Compound  Symmetry  Case  Theory  Remark  Result  observed
BeZn2S2Se  P3m1, no. 156  -  PET-OMat-S (machine-learned potential)  -  formation energy per atom -0.8 eV atom⁻¹  -
InGa2As3 (11-20) surface  P3m1, no. 156  4.2 Å thick  DFT-PBE  -  electron affinity χ 3.7 eV  -
B1 MgS (110) surface  -  9.2 Å thick  DFT-PBEsol  -  IP 5.0 eV  -
Ge2Si  I-4m2, no. 119  point defect Sn_Ge (next to 4 Ge), 1-in-20 replacement  DFT-r2SCAN  -  calculated largest eigenvalue gap in the neighborhood of the Fermi level 0.693 eV; calculated gap between the highest occupied and lowest unoccupied levels 0.693 eV  -
H5P3O10  P-1, no. 2  -  DFT (LDA)  -  CBM effective mass 0.58 mₑ  -
PbHfS3 (010) surface  Pnma, no. 62  5.7 Å thick  DFT-PBE  -  calculated minimum direct band gap 1.767 eV  -
LiFe6Si4  R-3m, no. 166  -  PW91  -  calculated E_gap 0.0 eV  -
epsilon-FeSi-type NiSi (001) surface  -  6.7 Å thick  DFT-r2SCAN  -  average nearest-neighbour interatomic distance 2.299 Å; separation of the film's two opposite outermost atomic planes 5.295 Å; shortest interatomic distance 2.268 Å  -
AuTl2 (101) surface  I4/mcm, no. 140  4.4 Å thick  DFT-r2SCAN  -  work function Φ 3.7 eV  -
TiSnO4  P63mc  -  DFT (LDA)  doubtful: the cell and its end members may not have kept one structure  mixing enthalpy with respect to P63/mmc TiO2 and P63/mmc SnO2 -43.62 meV/atom  -
ordered Sn0.5Ge0.5O2  Pmn21, no. 31  neutral point defect V_Sn, supercell size: 24 atoms  DFT-PBEsol  -  M_tot per cell 4 μB; highest spin moment of any atom 0.407 μB  -
Zn2C  P42/mnm, no. 136  -  DFT-PBEsol  -  formation energy per atom 0.6 eV atom⁻¹  -
YScN2 (110) surface  P4/mmm, no. 123  14.2 Å thick  DFT-r2SCAN  -  calculated E_gap 0.4 eV  -
AuCuSn2  P-6m2  (11-20) surface, 6.3 Å film  DFT-r2SCAN  doubtful  density of states within about 0.2 eV of the Fermi energy 0.392 states/eV per atom  -
beta-AlGaO3  -  -  DFT-PBE  -  V/N 10 A^3/atom  -
zinc-blende InP (110) surface  F-43m, no. 216  12.5 Å thick  PW91  -  electron affinity χ 4.1 eV  electron affinity 4.4 eV ((110) face, derived from the photoelectric threshold)